Simulation summary

GaAl4P4As in R3m by DFT-LDA => reciprocal of the direction-averaged inverse hole effective mass 0.309 m₀
B2 RuTi in Pm-3m, (110) slab, 10.8 Å film by vdW-DF-cx => computed bandgap 0.00 eV [expt.: bulk RuTi (B2, Pm-3m): band gap 0 eV (a metal, no gap)]
trigonal NaS in P31m, neutral point defect Na_i, 36-atom cell by rSCAN => computed gap between the highest occupied and lowest unoccupied levels 0.000 eV
monoclinic AlGa5P5N in Cm by GGA-PBEsol => energy relative to the composition-weighted average of Ga5AlN6 and Ga5AlP6 in their Cm forms 80.19 meV atom⁻¹
cubic AlP by r2SCAN+D3(BJ) => average volume per atom 20.2 Å^3/atom
half-Heusler SnNiTi, neutral point defect V_Sn, 24-atom cell, from the pure elements by PET-OMat-S (machine-learned potential) => formation enthalpy 4.35 eV
trigonal ordered Hf0.5Zr0.5SeTe in P-3m1, point defect Ti_Hf, 1 in 4 by r2SCAN+D3(BJ) (remark: doubtful) => electronic density of states near the Fermi level (within about 0.4 eV) 0.240 states/eV per atom
V2ZrO6H2, sheet by HSE => EA 4.49 eV
cubic NiSi2 in Fm-3m, neutral point defect Si_i, 24-atom cell by GGA-PBEsol => electronic density of states near the Fermi level (within about 0.4 eV) 0.329 states/eV per atom
orthorhombic AlGa5P3As3 in Pmm2, neutral point defect Ga_P (site 1 of 3), 24-atom cell by GGA-PBEsol (remark: doubtful) => total magnetization of the cell 0.468 μB, highest spin moment of any atom 0.082 μB
GaAlN2 in Pmc21, Si substituting for Ga, 1 in 8 by GGA-PBEsol => a-axis length 3.150 Å, length of lattice vector b 5.431 Å, unit-cell parameter c 5.107 Å, doped-site bond distance d_avg, averaged over the 4 nearest neighbours 1.786 Å, ΔV_atom/V_atom 0.071 %
SiGe in P1, neutral Si vacancy (site 4 of 4), 32-atom cell by GGA-PBEsol => computed gap between the highest occupied and lowest unoccupied levels 0.000 eV
trigonal SnGe3Si8 in P3m1 by GGA-PBEsol => a-axis length 3.930 Å, unit-cell parameter c 19.54 Å
α-GeSe in Pnma, sheet, 2 layers by HSE06@PBE => computed bandgap 1.43 eV [expt.: GeSe (Pnma): band gap 1.26 eV (nanostructure, 4 layers, diffuse reflectance)]
Ga4Sb3P in P-43m, Pb substituting for Ga, 1 in 16 by r²SCAN => substitutional energy 1.44 eV
GeSiO4 in Cmmm by r2SCAN+D3(BJ) => computed bandgap 4.16 eV
trigonal TiSiC2 in P3m1, neutral point defect C_Si (site 2 of 2), 32-atom cell by r²SCAN => mean radial displacement of the defect's first coordination shell (positive outward) -0.180 Å, greatest distance moved by any host atom 0.276 Å
trigonal ordered Hf0.5Ti0.5S0.5Se1.5 in P3m1, point defect Sb_Se (site 3 of 3), 1 in 12 by PBE+D3(BJ) => substitutional energy 1.80 eV
trigonal TiPbCl3I3 in P3, sheet, 1 layer by DFT-LDA => energy of cleavage 0.15 J/m²
Hf4Zr2Se11S, sheet by GGA-PBEsol => mean nearest-neighbor separation 2.625 Å, height difference Δz between the highest and lowest atoms 3.176 Å, a-axis length 7.438 Å, length of lattice vector b 9.800 Å, mean interatomic distance between sulfur and its 3 nearest neighbouring atoms 2.522 Å, mean interatomic distance between selenium and its 3 nearest neighbouring atoms 2.663 Å
ordered W0.25Mo0.75Se0.5Te1.5, neutral point defect W_Te (site 5 of 6) in a sheet, 24-atom cell, from the pure elements by PET-OMat-S (machine-learned potential) (remark: doubtful: it includes the strain energy of another functional's geometry) => formation enthalpy 3.96 eV
MgZn2O3 in Imm2, (010) surface, 19.4 Å film by r²SCAN => EA 4.27 eV
FePt2Ni2 in R-3m by MACE-MPA-0 (machine-learned potential) (remark: without LO-TO splitting) => highest optical phonon frequency at Γ 268 1/cm
monoclinic GeP in C2/m, sheet, 2 layers by PET-OMat-S+D3(BJ) (machine-learned potential) => energy of cleavage 0.45 J/m²
half-Heusler PtYSb, (110) slab, 13.9 Å film by GGA-PBEsol => mean nearest-neighbor separation 2.764 Å, film thickness measured between the outermost atomic centers 11.79 Å, shortest nearest-neighbor distance 2.659 Å
In2GaAlO6 in P-6m2, neutral In vacancy, 30-atom cell, from the pure elements by DFT-LDA (remark: doubtful: it includes the strain energy of another functional's geometry) => formation enthalpy 9.34 eV
WMo in P21/m by AM05 => computed bandgap 0.00 eV
B11 AgZr, (001) slab, 19.6 Å film by r2SCAN+rVV10 => work function 4.13 eV
orthorhombic ordered W0.5Mo0.5Ge0.5Si1.5 in Amm2, (010) slab, 4.6 Å film by GGA-PBEsol => work function 4.48 eV
WC-type VN, (11-20) slab, 5.5 Å film by GGA-PBE => work function 4.07 eV [expt.: VN (Fm-3m): work function 3.56 eV]
InN, (11-20) slab, 3.5 Å film by PET-OMat-S (machine-learned potential) => γ_surf 1.06 J/m²
HfSnPtSe6 in P3m1, neutral Hf-on-Pt antisite, 36-atom cell, from the pure elements by PBE+D3(BJ) => formation enthalpy -1.89 eV